Calculated properties

orthorhombic Cr3C2 / vdW-DF3-opt2 / C33: 517 GPa / C44: 238 GPa / C66: 250 GPa
zircon DyVO4, on the r2SCAN structure / an optimally tuned hybrid (remark: 4f levels left out) / calculated minimum direct band gap: 5.15 eV [experiment: optical gap = 3.72 eV (roughly, at an unstated temperature, by diffuse reflectance, on a polycrystal)]